First-principles data

Ta3NbC4 (space group Pmmm) was studied in PET-OMat-S (machine-learned potential), where its V/N equals 11.3 A^3/atom.

Si₅C₄Sn (space group No. 160) (under 5 GPa pressure) was studied in GFN1-xTB (tight binding), where its mean density of states in a window of roughly ±0.2 eV centred on EF equals 0.329 states/eV per atom.

Within LDA, Zn2SSe (space group P3m1) (+2% biaxial strain in the (0001) plane) is found to have an elastic strain energy of 7.073 meV atom⁻¹ and a mean biaxial stress (tension positive) of 2.679 GPa.

hcp Ni (space group P63/mmc) (-1.6% uniaxial strain along [1-100]) was studied in MACE-MPA-0 (machine-learned potential), where its V/N equals 10.8 A^3/atom. Experimentally, unstrained Ni (Fm-3m) has a volume of 10.94 Å³/atom (293 K, diffraction).

IrRuO₄ (space group No. 65) ((010) in-plane biaxial strain of -1.6%) was studied in r2SCAN (remark: doubtful), where its shortest Ir–neighbor distance in the first coordination shell equals 1.972 angstrom.

Na2Mn2AsSb (space group P4mm) (-2.25% biaxial strain in the (001) plane) was studied in HSEsol, where its largest local spin magnetic moment μ_spin equals 4.082 μ_B.

GeSi3 (space group P2/m) (-1.6% biaxial strain in the (100) plane) was studied in GFN1-xTB (tight binding), where its computed energy gap equals 0.00 eV.

NiBaS₂ (space group No. 129) was studied in PBE, where its V/N equals 22.0 A^3/atom. In experiments on NiBaS2 (P4/nmm), the volume is 21.82 Å³/atom (diffraction).

molybdenum diboride (MoB₂) (space group No. 194) was studied in MACE-MPA-0 (machine-learned potential) (remark: without LO-TO splitting), where its maximum zone-center phonon frequency (no LO-TO splitting) equals 837 cm-1.

SnMgF₄ (space group No. 31) (using the MgGeF₄ cell parameters) was studied in GLLB-SC, where its computed minimum direct band gap equals 5.418 eV.

Within LDA, MoSTe (space group No. 160) is found to have a computed energy gap of 0.24 eV.

Within vdW-DF-C09, ZrSiCSn (space group No. 160) is found to have a mean density of states in a window of roughly ±0.2 eV centred on EF of 0.534 states/eV per atom and a mean Fermi speed of 3.793 10⁵ m/s.